How well do first-principles methods describe Sr2Ta2O7 (Cmc21)?

Volume: measured: 13.84 Å³/atom (diffraction) | calculated: SevenNet-l3i5 (machine-learned potential) 14.43 Å³/atom; r2SCAN+rVV10 13.8 Å³/atom; PBEsol 13.94 Å³/atom; r²SCAN 14 Å³/atom